First-principles data

1. rhombohedral MnCr2TiO6 in R3: DFT (PBEsol) largest spin moment on one atom 4.181 μB
2. tetragonal BaCaTiO4 in I4mm: PBE+U hole mass (harmonic mean over directions) 1.390 m_e
3. rhombohedral Pb4SeTe3 in R-3m, +3% [11-20] uniaxial strain, lateral dimensions fixed: DFT (PBE) mean distance to the nearest neighbour 3.215 Å, shortest distance from Pb to its first shell of neighbours 3.126 Å, longest distance from Pb to its first shell of neighbours 3.318 Å
4. rhombohedral BiFeO3 in R3m, at a pressure of 4 GPa: DFT (PBEsol) magnetic moment 0.54 μB per atom; vs experiment: BiFeO3 (perovskite): saturation moment per atom = 0.01 μB (in a saturating field, 5 K, weak ferromagnetism of canted antiferromagnet, epitaxial film, SQUID magnetometry)
5. cubic Ni22InB6 in F-43m: DFT (PBE) largest spin moment on one atom 0.330 μB
6. tetragonal SrPbZr2O6 in I-42m, (001) biaxial strain, ε = -3%: DFT (PBEsol) volume 13.3 Å³ per atom
7. rhombohedral TaAsBr in R3m, at a pressure of 1 GPa: r2SCAN+rVV10 (remark: doubtful: the average over energy may be far from the value at the Fermi level itself, and can even change the other way) density of states within about 0.2 eV of the Fermi level 0.479 states/eV per atom
8. SnBiGaSe4, isolated sheet: DFT (PBE) (remark: doubtful) electron affinity 5.03 eV
9. CuZr in Cm, -2% biaxial strain in the (010) plane: DFT (PBEsol) longest distance from Zr to its first shell of neighbours 3.334 Å, strain normal to the (010) plane 1.944 %
10. antiperovskite Co3SnC in Pm-3m, (001) biaxial strain, ε = -1.2%: DFT (r2SCAN) magnetic moment 0.58 μB per atom
11. HfTiO4 in I-4m2, at 6 GPa: DFT (PBEsol) calculated smallest direct gap 2.563 eV
12. Hf3TiO8 in I-42m: DFT (PBEsol) hole mass (harmonic mean over directions) 1.537 m_e
13. Ni2H in R-3m, spins ferromagnetic: DFT (PBE) lattice constant a 2.562 Å, lattice constant c 12.56 Å, density 8.260 g/cm³, mean distance to the nearest neighbour 1.831 Å
14. Mo2SeS3, isolated sheet, +0.8% uniaxial strain along the shortest lattice vector: PET-MAD-S 1.6+D3(BJ) (machine-learned potential) energy relative to the unstrained cell 0.662 meV/atom, uniaxial stress, positive in tension 0.909 N/m
15. rhombohedral LaYAl2O6 in R32: SevenNet-0+D3(BJ) (machine-learned potential) formation energy -3.44 eV per atom
16. orthorhombic VWN2 in Imm2, (010) biaxial strain, ε = +1%: rev-vdW-DF2 density of states within about 0.2 eV of the Fermi level 0.524 states/eV per atom, mean Fermi velocity 3.775 10⁵ m/s
17. monoclinic W4Mo in C2/m, (100) biaxial strain, ε = +2.4%: EAM (force field) energy relative to the unstrained cell 29.38 meV/atom, mean in-plane stress, positive in tension 11.98 GPa
18. Ti2AgIn in P4mm, +2% uniaxial strain along [100], other dimensions held: PET-OMat-S (machine-learned potential) energy relative to the unstrained cell 2.430 meV/atom, uniaxial stress, positive in tension 2.057 GPa
19. hexagonal ZrN in P63/mmc: DFT (PBE) density of states within about 0.2 eV of the Fermi level 0.276 states/eV per atom
20. monoclinic Mg3S2Se in Cm: SCAN calculated smallest direct gap 3.658 eV
21. orthorhombic Ba2SnTiO6 in Amm2, +1% biaxial (001) strain at constant perpendicular cell length: DFT (PBEsol) energy relative to the unstrained cell 2.750 meV/atom, mean in-plane stress, positive in tension 3.438 GPa
22. rhombohedral In2GaAlO6 in R3, at a pressure of 8 GPa: PBE+D3 electron effective mass 0.23 electron masses
23. Cd3SeTe2 in Imm2: TPSS electron effective mass 0.07 electron masses
24. cubic antiperovskite Ca3SiO: PET-MAD-S 1.6 (machine-learned potential) volume 20.7 Å³ per atom; vs experiment: Ca3SiO (Pnma): volume = 20.98 Å³/atom (diffraction)